PBEsol predicts that Mn10FeCo in No. 65 (periodic 1/1 multilayer) (remark: doubtful) has a net magnetic moment of 0.0 μB per atom.

r²SCAN gives Mn2Co4SiGe in No. 129 (periodic 2/2 multilayer) a net magnetic moment of 1.3 μB per atom.

rVV10 gives FeCoPt6 in No. 225 (periodic 1/1 multilayer) a net magnetic moment of 0.9 μB per atom.

PBEsol gives L10 NiPt a net magnetic moment of 0.5 μB per atom. In experiments on NiPt (disordered, Fm-3m), the saturation moment per atom is 0.25 μB (disordered, vibrating sample magnetometer).

r²SCAN predicts that W2CoNi in I4/mmm has a net magnetic moment of 0.3 μB per atom.

PBEsol gives TaCo4Cu in No. 216 a net magnetic moment of 0.4 μB per atom.

r²SCAN predicts that Mn2FeGa in No. 123 (remark: doubtful: it relaxed to a cell whose proportions differ from the given one's by over 8%) has a net magnetic moment of 2.3 μB per atom. In experiments on Mn2FeGa (tetragonal Heusler (D0_22-type), I4/mmm), the saturation moment per atom is 0.1775 μB (5 K, magnetometry).

LAK gives CdNiSn2N4 in I-4 (1 + 1 superlattice) a net magnetic moment of 0.3 μB per atom.

r²SCAN predicts that USbSe in No. 129 has a net magnetic moment of 0.9 μB per atom. As measured, it has a saturation moment per atom of 0.56 μB (5 K, spontaneous moment from easy-axis magnetisation).

PBEsol predicts that Co2PtNi3 in Amm2 has a net magnetic moment of 1.0 μB per atom.

LDA gives CoNiPt2 in Pmmm (1 + 1 superlattice) a net magnetic moment of 0.7 μB per atom.

MGGAC gives PrSCl in P4/nmm a net magnetic moment of 0.7 μB per atom.

PBEsol predicts that FeNiZn4Cd2 in P4/mmm has a net magnetic moment of 0.3 μB per atom.

PBEsol predicts that Fe4RbKSe4 in No. 129 (periodic 2/2 multilayer) has a net magnetic moment of 1.2 μB per atom.

WC predicts that Ti4MnCr in Cmme (2 + 2 superlattice) has a net magnetic moment of 0.2 μB per atom.

HSE12s predicts that Ir2Co3Ni3 in Pmm2 (1 + 1 superlattice) has a net magnetic moment of 1.4 μB per atom.

rev-vdW-DF2 gives Ni3Cd in No. 194 a net magnetic moment of 0.3 μB per atom.

r²SCAN predicts that half-Heusler TmPdSb has a net magnetic moment of 0.6 μB per atom.

rev-vdW-DF2 gives WPtRhCo in No. 40 (periodic 1/1 multilayer) a net magnetic moment of 0.2 μB per atom.

r²SCAN gives CoIrNiPtCu6 in No. 1 (periodic 2/2 multilayer) a net magnetic moment of 0.2 μB per atom.

r²SCAN predicts that MoCo4Pt in No. 216 (remark: doubtful) has a net magnetic moment of 1.1 μB per atom.

TM gives CoNi in P4/nmm (2 + 2 superlattice) a net magnetic moment of 1.2 μB per atom. Experiment gives CoNi (Fm-3m) a saturation moment per atom of 1.2 μB (extrapolated to 0 K and infinite field, magnetic induction).

r²SCAN predicts that MoFe3Co in No. 8 (remark: doubtful) has a net magnetic moment of 1.8 μB per atom.

LDA gives Co4Ag2AlSn in No. 123 (periodic 1/1 multilayer) a net magnetic moment of 0.3 μB per atom.